Simulation summary

Sc$_{2}$GaN$_{3}$ (space group P$\bar{3}$m1, no. 164)
functional: DFT (PBEsol)
ΔH$_{f}$: -1.43 eV/atom

HfZr$_{2}$CN$_{2}$ (010) surface (space group Imm2, no. 44), 9.1 Å thick film
functional: DFT (PBEsol)
work function φ: 2.55 eV

Sc3GaB5Al3N12 (space group P31m)
functional: HSE06 hybrid DFT
calculated band gap: 3.44 eV

SiGe (space group Pmma, no. 51), Cu$_{\mathrm{i}}^{0}$ center, 32-atom host supercell
functional: AM05
calculated largest energy gap near the Fermi level: 0.205 eV
calculated ε(lowest unoccupied) − ε(highest occupied): 0.000 eV
experimental value: Si0.5Ge0.5 (alloy, amorphous): optical gap = 1.43 eV (film, hydrogenated a-Si,Ge:H, about 50 at.% Ge, magnetron sputtered, Tauc plot)

ZrTiSi$_{2}$ (100) surface (space group Pmn2$_{1}$, no. 31), 7.5 Å thick film
functional: r2SCAN meta-GGA
average DOS within approximately ±0.2 eV of the Fermi level: 0.525 states/eV per atom

ε-InSe (space group P$\bar{6}$m2, no. 187), freestanding sheet, thickness of 2 layers
functional: r2SCAN meta-GGA
calculated smallest valence-to-conduction band gap at the same k-point: 1.476 eV
experimental value: InSe (P-6m2): optical gap = 1.9 eV (film, 2 layers, 300 K, photoluminescence)

Mn$_{2}$RuPtP$_{2}$ (space group Pmn2$_{1}$, no. 31)
functional: DFT (PBEsol)
volume per atom: 13.1 Å³ per atom

CdZn3SeSTe2 (space group Cm)
functional: PBE+D3
volume per atom: 25.9 Å³ per atom

Ba$_{2}$OI$_{2}$ (space group Ibam, no. 72)
functional: DFT (PBEsol)
remark: doubtful: it includes the strain energy of another functional's geometry
ΔH$_{f}$: -2.33 eV/atom

Li$_{2}$VAlO$_{4}$ (space group Pmmn, no. 59)
functional: DFT (PBEsol)
remark: without LO-TO splitting
highest optical phonon frequency at Γ: 701 1/cm

FeNi$_{2}$ (space group Pmmm, no. 47)
functional: DFT (PBEsol)
lowest zone-centre optic mode frequency (negative when imaginary): 108.2 1/cm

MgZnSe$_{2}$, (11$\bar{2}$0) slab, thickness ≈ 8 Å, indexed as {110} in the underlying cubic cell, Te substituted for the outermost Se
functional: HSE06+D3(BJ)-ATM
calculated smallest valence-to-conduction band gap at the same k-point: 3.175 eV